Calculated properties

crystal; space group; functional; remark; magnetic moment per atom [μB per atom]; expt.
cubic BaIrO₃; Pm-3m, cubic; r²SCAN0; -; 0.20; BaIrO3 (9R, C2/m): saturation moment per atom = 0.006 μB (single crystal, weak ferromagnetism, approximate, below Tc)
orthorhombic Cr₂SiO₄; Fddd, orthorhombic; AM05; "it relaxed far from the starting structure; in its own antiferromagnetic order"; 0.00; -
L10 FePt; P4/mmm; optB86b-vdW; in its own antiferromagnetic order; 0.00; net moment = 1.7 μB/atom
hexagonal GdRu₂; P6₃/mmc, hexagonal; BLYP; -; 2.26; saturation moment per atom = 2.1 μB (MgZn2 type, 0 K)